[DFT-PBE] alpha-moly disilicide: cell length a = 3.215 Å, unit-cell edge length c = 7.871 Å, density = 6.209 g/cm3, average distance from each atom to its closest neighbor = 2.604 Å, smallest first-neighbour distance of silicon = 2.596 Å, first-shell Si bond distance (max.) = 2.639 Å [experiment: a = 3.208, c = 7.9 Å (C11b (MoSi2 type)), density 6.24 g/cm³ (tetragonal, X-ray density)]
[DFT-PBEsol] alpha-chromium sesquioxide, under uniaxial strain of +1.5% in the [11-20] direction: cell length a = 4.849 Å, unit-cell edge length c = 13.64 Å, density = 5.404 g/cm3, average distance from each atom to its closest neighbor = 1.940 Å, smallest first-neighbour distance of oxygen = 1.940 Å, first-shell O bond distance (max.) = 2.001 Å [experiment: unstrained Cr2O3 (Fe2O3 type, R-3c): density 5.215 g/cm³; unstrained Cr2O3 (corundum, R-3c): a = 4.958 Å (298 K)]
[DFT-PBE] cristobalite-type BPO4 in I-4, -0.5% uniaxial strain along [110]: cell length a = 4.427 Å, unit-cell edge length c = 6.721 Å, density = 2.667 g/cm3, average distance from each atom to its closest neighbor = 1.485 Å, smallest first-neighbour distance of oxygen = 1.473 Å, first-shell O bond distance (max.) = 1.543 Å [experiment: BPO4 (tetragonal, I-4): density 2.807 g/cm³ (X-ray density, hydrothermally grown); unstrained BPO4 (tetragonal, ordered low-cristobalite superstructure, I-4): a = 4.341, c = 6.637 Å (powder X-ray diffraction)]
[DFT-PBEsol] orthorhombic Cr₂Mo₅ in #69: cell length a = 3.072 Å, unit cell dimension b = 4.350 Å, unit-cell edge length c = 29.88 Å, density = 9.709 g/cm3, average distance from each atom to its closest neighbor = 2.585 Å, smallest first-neighbour distance of chromium = 2.552 Å
[DFT-PBE] high-temperature tetragonal lanthanum copper oxide, +2% biaxial strain parallel to (001): cell length a = 3.896 Å, unit-cell edge length c = 12.95 Å, density = 6.846 g/cm3, average distance from each atom to its closest neighbor = 2.137 Å, smallest first-neighbour distance of copper = 1.948 Å, first-shell Cu bond distance (max.) = 1.948 Å [experiment: unstrained La2CuO4 (Cmce): density 7.03 g/cm³ (single crystal, annealed in N2); unstrained La2CuO4 (tetragonal, I4/mmm): a = 3.81, c = 13.18 Å]
[r2SCAN+D3(BJ)] In4Ga4SSe7 in Pm, -2.4% uniaxial strain along [010]: cell length a = 6.720 Å, unit cell dimension b = 3.767 Å, unit-cell edge length c = 16.61 Å, density = 5.227 g/cm3, average distance from each atom to its closest neighbor = 2.521 Å, smallest first-neighbour distance of indium = 2.597 Å
[PBE+U] orthorhombic Pd₃EuTb₂ in #62: cell length a = 22.10 Å, unit cell dimension b = 4.458 Å, unit-cell edge length c = 5.810 Å
[PBE+D3(BJ)] rhombohedral ScSbSeTe₂ in #160, -2% biaxial strain parallel to (0001): cell length a = 3.975 Å, unit-cell edge length c = 29.65 Å, density = 6.150 g/cm3, average distance from each atom to its closest neighbor = 2.843 Å, smallest first-neighbour distance of selenium = 2.765 Å, first-shell Se bond distance (max.) = 3.108 Å
[DFT (r2SCAN)] cubic ordered Hf₀.₇₅Ti₀.₂₅N in #221: cell length a = 4.459 Å, density = 11.97 g/cm3, average distance from each atom to its closest neighbor = 2.230 Å, smallest first-neighbour distance of hafnium = 2.230 Å, first-shell Hf bond distance (max.) = 2.230 Å
[DFT-PBEsol] trigonal Zn₄Hg₄S₃Te₅ in #156: cell length a = 4.257 Å, unit-cell edge length c = 28.27 Å, density = 6.731 g/cm3, average distance from each atom to its closest neighbor = 2.557 Å
[DFT-PBEsol] monoclinic GaAl₂In₃P₃As₃ in #8, under uniaxial strain of -3% in the [001] direction: cell length a = 7.053 Å, unit cell dimension b = 12.40 Å, unit-cell edge length c = 6.853 Å, density = 4.579 g/cm3, average distance from each atom to its closest neighbor = 2.414 Å, smallest first-neighbour distance of indium = 2.513 Å
[DFT-PBEsol] cubic ordered AlP₀.₂₅As₀.₇₅ in #215: cell length a = 5.627 Å, density = 3.389 g/cm3, average distance from each atom to its closest neighbor = 2.415 Å, smallest first-neighbour distance of aluminum = 2.393 Å, first-shell Al bond distance (max.) = 2.451 Å
[DFT-PBEsol] monoclinic NbAsP in #8, under uniaxial strain of -2.25% in the [010] direction: cell length a = 9.126 Å, unit cell dimension b = 3.233 Å, unit-cell edge length c = 13.48 Å, density = 6.692 g/cm3, average distance from each atom to its closest neighbor = 2.510 Å, smallest first-neighbour distance of arsenic = 2.409 Å
[DFT-PBEsol] La4O4SSe in P2/m, +2.4% biaxial strain in the (001) plane: cell length a = 7.151 Å, unit cell dimension b = 4.127 Å, unit-cell edge length c = 6.838 Å, density = 6.013 g/cm3, average distance from each atom to its closest neighbor = 2.529 Å, smallest first-neighbour distance of selenium = 3.067 Å
[DFT-PBE] PtCuSn2 in Pnnm, -3% biaxial strain in the (001) plane: cell length a = 5.135 Å, unit cell dimension b = 6.896 Å, unit-cell edge length c = 4.398 Å, density = 10.58 g/cm3, average distance from each atom to its closest neighbor = 2.643 Å, smallest first-neighbour distance of platinum = 2.568 Å
[DFT-PBE] trigonal In₃B₃P₅As in #156, under uniaxial strain of +1% in the [0001] direction: cell length a = 3.686 Å, unit-cell edge length c = 19.33 Å, density = 4.428 g/cm3, average distance from each atom to its closest neighbor = 2.201 Å, smallest first-neighbour distance of phosphorus = 1.968 Å, first-shell P bond distance (max.) = 2.512 Å